First-principles data

## Ba2CN2Br2 [C2/m, no. 12]
PET-MAD-S 1.6+D3(BJ) (machine-learned potential) results
volume: 26.3 Å³ per atom

## fluorite-type PtSn2, +1.2% biaxial strain in the (110) plane
OFR2 results
volume: 22.6 Å³ per atom
observed: unstrained PtSn2 (Fm-3m): volume = 22.19 Å³/atom (diffraction)

## CaSnF6 [P312, no. 149]
PBEsol results
volume: 15.5 Å³ per atom

## MgCN2 [R-3m, no. 166], -0.8% uniaxial strain along [11-20]
PET-MAD-S 1.6 (machine-learned potential) results
volume: 10.8 Å³ per atom

## Ba2OsBiO6 [R-3, no. 148], -0.75% uniaxial strain along [1-100]
r2SCAN results
remark: not the ground state; doubtful: the cells may differ in a second way, such as a distortion that only some of them made, so their differences needn't come from the stated change
volume: 15.4 Å³ per atom

## GeSi5 [Imm2, no. 44]
PBEsol results
volume: 20.4 Å³ per atom

## Zr3Sn [P63/mmc, no. 194]
CHGNet 0.3.0 (machine-learned potential) results
volume: 22.4 Å³ per atom
observed: Zr3Sn (Pm-3n): volume = 22.31 Å³/atom (diffraction)

## ZrRhNiCu [Pmmm], +4.5% uniaxial strain along [001]
SG4 results
volume: 14.1 Å³ per atom